* C<sub>5</sub>H<sub>9</sub>NO<sub>6</sub>S (P-1), +3% uniaxial strain along [001]: r2SCAN+D3(BJ) (remark: doubtful) m<sub>h</sub>* (harmonic average over directions) 4.692 m0
* WMoS2Se2 (P-6m2): LDA m<sub>h</sub>* (harmonic average over directions) 0.760 m0
* Ti<sub>5</sub>Au (P4/mmm): GGA-PBEsol E<sub>form</sub> -0.2 eV atom⁻¹
* V2CrS4Se2 (P3m1), +2.25% biaxial strain in the (0001) plane: r2SCAN+rVV10 magnetic moment 0.4 μ_B/atom
* NbNi<sub>3</sub> (R-3m): SOGGA11 average DOS within approximately ±0.4 eV of the Fermi level 0.931 states/eV per atom, relative energy E<sub>rel</sub> (reference: I4/mmm structure) 32.99 meV per atom
* Cr<sub>5</sub>Ir (P4/mmm): SCAN+rVV10 (remark: doubtful) volume per atom 13 A^3/atom
* IrMn (P4/mmm), +1% biaxial strain in the (001) plane: GGA-PBEsol out-of-plane strain normal to (001) -0.825 %
* Mn<sub>2</sub>OsSi (F-43m), on the lattice of Mn2FeSi: PBEsol+DMFT highest long-lived on-site d-electron moment in the paramagnetic (PM) phase 2.223 μ_B, largest equal-time local magnetic moment of any d shell 2.656 μ_B
* LaScAl<sub>2</sub>O<sub>6</sub> (P-3m1), +1% uniaxial strain along [11-20]: PET-OMat-S (machine-learned potential) E<sub>strain</sub> 0.438 meV per atom, uniaxial stress (tension positive) 1.162 GPa
* C<sub>2</sub>H<sub>12</sub>N<sub>12</sub>O<sub>4</sub> (C2/c), at 4 GPa: r2SCAN+D3(BJ) volume per atom 8 A^3/atom [experiment: C2H12N12O4 (C2/c) at ambient pressure: volume 9.21 Å³/atom (173 K, diffraction)]
* AlB2-type MoB<sub>2</sub>, -3% biaxial strain in the (11-20) plane: r2SCAN+D3(BJ) volume per atom 8 A^3/atom [experiment: unstrained MoB2 (P6/mmm): volume 8.36 Å³/atom (diffraction)]
* V2Nb2O7 (C2/m): r²SCAN volume per atom 14 A^3/atom
* Cs<sub>2</sub>KCoC<sub>6</sub>N<sub>6</sub> (Fm-3m): LDA (remark: doubtful: it includes the strain energy of another functional's geometry) E<sub>form</sub> -0.1 eV atom⁻¹
* HfMo<sub>2</sub>Se<sub>8</sub> (P-3m1): OFR2 theoretical lowest direct bandgap 0.512 eV
* ZrCrPt<sub>6</sub> (P4/mmm), on the lattice of VCrPt6: GGA-PBEsol magnetic moment 0.4 μ_B/atom
* USSe (Pnma), +1% uniaxial strain along [100]: GGA-PBEsol lattice parameter along the a axis 7.244 Å, lattice constant b 3.984 Å, c lattice constant 8.516 Å, theoretical density 9.434 g/cc, mean distance to the closest neighbouring atom 2.782 Å, shortest Se nearest-neighbour distance 2.981 Å
* CeCu2Si2 (I4/mmm): GGA-PBEsol E<sub>form</sub> -0.6 eV atom⁻¹
* MgCo<sub>2</sub> (Fd-3m), spins tetrahedral: GGA-PBEsol (remark: doubtful) average DOS within approximately ±0.2 eV of the Fermi level 1.619 states/eV per atom, E − E(parallel-spin start) 74.26 meV per Co atom
* Sc<sub>3</sub>GaAl<sub>3</sub>N<sub>7</sub> (R3m), -1% uniaxial strain along [1-100]: r²SCAN lattice parameter along the a axis 3.015 Å, c lattice constant 51.60 Å, theoretical density 4.672 g/cc, mean distance to the closest neighbouring atom 2.095 Å, shortest Al nearest-neighbour distance 2.058 Å, maximum distance from Al to its first-shell neighbors 2.107 Å
* ZrSi6C3Ge4 (Cm): r²SCAN average DOS within approximately ±0.4 eV of the Fermi level 0.209 states/eV per atom
* Ti3NbZn8 (P3m1): r²SCAN magnetic moment 0.4 μ_B/atom
* FeGa<sub>5</sub> (I4/mcm): GGA-PBEsol single-crystal elastic constant C13 65.12 GPa, single-crystal elastic constant C33 211.5 GPa, single-crystal elastic constant C44 14.77 GPa, maximum atom-resolved spin moment 0.721 μ_B, polycrystalline Poisson's ratio ν (Hill average) 0.365, speed of sound (longitudinal, polycrystalline) 4.184 km s⁻¹
* TiPt<sub>3</sub> (Pmmn): EAM (force field) volume per atom 16 A^3/atom [experiment: TiPt3 (P-3m1): volume 14.61 Å³/atom (diffraction)]
* Al5PtPd2 (I4/mmm): rev-vdW-DF2 volume per atom 15 A^3/atom